Calculated properties

LuZrTi$_{2}$P$_{2}$ [I4mm] by r2SCAN meta-GGA => unit cell dimension a 3.746 Å, cell length c 14.61 Å, theoretical density 6.867 g/cm^3, average nearest-neighbour interatomic distance 2.670 Å, smallest first-neighbour distance of titanium 2.622 Å, d$_{max}$ from Ti to its first coordination shell 2.650 Å
ordered GeS$_{0.5}$Te$_{0.5}$ [Cm], -0.5% biaxial strain in the (001) plane by DFT (PBEsol) => unit cell dimension a 7.094 Å, lattice constant b 3.961 Å, cell length c 6.820 Å, theoretical density 5.593 g/cm^3, average nearest-neighbour interatomic distance 2.596 Å, smallest first-neighbour distance of tellurium 2.801 Å
Zr$_{2}$InAs [Cm] by r2SCAN meta-GGA => unit cell dimension a 6.333 Å, lattice constant b 3.659 Å, cell length c 8.047 Å, theoretical density 6.869 g/cm^3, average nearest-neighbour interatomic distance 2.754 Å, average distance from As to its 6 nearest neighbors 2.637 Å
As4O7 [P-1] by r2SCAN meta-GGA (remark: doubtful: two programs disagree under PBEsol) => unit cell dimension a 6.660 Å, lattice constant b 6.975 Å
ZnHgTi2O6 [R3], +2.4% uniaxial strain along [0001] by r2SCAN meta-GGA => unit cell dimension a 5.179 Å, cell length c 14.69 Å, theoretical density 6.683 g/cm^3, average nearest-neighbour interatomic distance 1.935 Å, smallest first-neighbour distance of titanium 1.877 Å, d$_{max}$ from Ti to its first coordination shell 2.099 Å
TiGaSi [Cmcm], -0.8% uniaxial strain along [010] by r2SCAN meta-GGA => unit cell dimension a 3.655 Å, lattice constant b 13.48 Å, cell length c 3.621 Å, theoretical density 5.423 g/cm^3, average nearest-neighbour interatomic distance 2.548 Å, smallest first-neighbour distance of silicon 2.468 Å
Pb$_{2}$Sn$_{2}$S$_{3}$Se [R3m] by DFT (PBEsol) => unit cell dimension a 4.150 Å, cell length c 40.62 Å, theoretical density 6.799 g/cm^3, average nearest-neighbour interatomic distance 2.907 Å
Nb$_{2}$VRh [Ama2] by r2SCAN meta-GGA => unit cell dimension a 5.067 Å, lattice constant b 7.093 Å, cell length c 7.071 Å, theoretical density 8.878 g/cm^3, average nearest-neighbour interatomic distance 2.571 Å
B$_{4}$PAsSb$_{2}$ [Amm2], +0.75% biaxial strain in the (010) plane by r2SCAN meta-GGA => unit cell dimension a 3.525 Å, lattice constant b 6.982 Å, cell length c 10.05 Å, theoretical density 5.270 g/cm^3, average nearest-neighbour interatomic distance 2.096 Å, smallest first-neighbour distance of antimony 2.213 Å
Al3P2As [I-4m2], +1.5% biaxial strain in the (001) plane by r2SCAN meta-GGA => unit cell dimension a 3.976 Å, cell length c 16.37 Å, theoretical density 2.796 g/cm^3, average nearest-neighbour interatomic distance 2.402 Å, smallest first-neighbour distance of aluminum 2.392 Å, d$_{max}$ from Al to its first coordination shell 2.448 Å
Pb$_{2}$AlTaO$_{6}$ [Pmm2] by DFT (PBEsol) => unit cell dimension a 3.943 Å, lattice constant b 7.814 Å, cell length c 3.945 Å, theoretical density 9.815 g/cm^3, average nearest-neighbour interatomic distance 2.071 Å
GdCuMnGe2 [I-4m2] by DFT (PBEsol) => unit cell dimension a 4.007 Å, cell length c 10.48 Å, theoretical density 8.309 g/cm^3, average nearest-neighbour interatomic distance 2.559 Å, smallest first-neighbour distance of copper 2.425 Å, d$_{max}$ from Cu to its first coordination shell 2.425 Å
Rb$_{2}$TlInO$_{4}$ [P2/m], -1% biaxial strain in the (010) plane by r2SCAN meta-GGA => unit cell dimension a 5.862 Å, lattice constant b 3.438 Å, cell length c 6.631 Å, theoretical density 7.203 g/cm^3, average nearest-neighbour interatomic distance 2.384 Å, smallest first-neighbour distance of indium 2.204 Å
TaAu3 [Pmmn] by DFT (PBEsol) => unit cell dimension a 4.686 Å, lattice constant b 6.030 Å, cell length c 4.783 Å, theoretical density 18.96 g/cm^3, average nearest-neighbour interatomic distance 2.778 Å
Al$_{3}$AsSb$_{2}$ [Imm2] by r2SCAN meta-GGA => unit cell dimension a 4.254 Å, lattice constant b 12.76 Å, cell length c 6.006 Å, theoretical density 4.069 g/cm^3, average nearest-neighbour interatomic distance 2.538 Å, smallest first-neighbour distance of arsenic 2.469 Å
WAs$_{2}$ [C2/m], +0.5% biaxial strain in the (001) plane by r2SCAN meta-GGA => unit cell dimension a 9.117 Å, lattice constant b 3.365 Å, cell length c 7.700 Å, theoretical density 10.79 g/cm^3, average nearest-neighbour interatomic distance 2.549 Å, smallest first-neighbour distance of arsenic 2.444 Å; vs expt.: WAs2 (C2/m): a = 9.079, b = 3.318, c = 7.692 Å (on the paper's own axes)
Mg$_{2}$Rh$_{4}$GaSi [P4/mmm] by r2SCAN meta-GGA => unit cell dimension a 4.235 Å, cell length c 6.020 Å, theoretical density 8.583 g/cm^3, average nearest-neighbour interatomic distance 2.584 Å
NaRhS$_{2}$ [P$\bar{3}$m1], -1% uniaxial strain along [11-20] by r2SCAN meta-GGA => unit cell dimension a 3.599 Å, cell length c 6.354 Å, theoretical density 4.456 g/cm^3, average nearest-neighbour interatomic distance 2.511 Å, smallest first-neighbour distance of sulfur 2.395 Å, d$_{max}$ from S to its first coordination shell 2.402 Å
K$_{2}$SnTeO$_{6}$ [R3] by r2SCAN meta-GGA => unit cell dimension a 5.428 Å, cell length c 18.21 Å, theoretical density 4.509 g/cm^3, average nearest-neighbour interatomic distance 2.088 Å
InGa2Al3As6 [P3m1], +1.5% biaxial strain in the (0001) plane by HSE06 hybrid DFT => unit cell dimension a 4.117 Å, cell length c 19.93 Å, theoretical density 4.453 g/cm^3, average nearest-neighbour interatomic distance 2.484 Å, smallest first-neighbour distance of gallium 2.477 Å, d$_{max}$ from Ga to its first coordination shell 2.508 Å
Ga2SeS [R3m] by r2SCAN+D3(BJ) => unit cell dimension a 3.666 Å, cell length c 23.61 Å, theoretical density 4.542 g/cm^3, average nearest-neighbour interatomic distance 2.392 Å, smallest first-neighbour distance of selenium 2.430 Å, d$_{max}$ from Se to its first coordination shell 2.430 Å
MgCdSTe [R3m], +2% biaxial strain in the (0001) plane by r2SCAN meta-GGA => unit cell dimension a 4.401 Å, cell length c 21.11 Å, theoretical density 4.170 g/cm^3, average nearest-neighbour interatomic distance 2.624 Å, smallest first-neighbour distance of sulfur 2.559 Å, d$_{max}$ from S to its first coordination shell 2.598 Å
TiIrPt [P6$_{3}$/mmc] by r2SCAN meta-GGA => unit cell dimension a 4.362 Å, cell length c 5.437 Å, theoretical density 16.13 g/cm^3, average nearest-neighbour interatomic distance 2.585 Å
Ta$_{5}$Ru [Cmmm], +3% uniaxial strain along [100] by r2SCAN meta-GGA => unit cell dimension a 4.788 Å, lattice constant b 13.57 Å, cell length c 3.198 Å, theoretical density 16.07 g/cm^3, average nearest-neighbour interatomic distance 2.742 Å, smallest first-neighbour distance of ruthenium 2.709 Å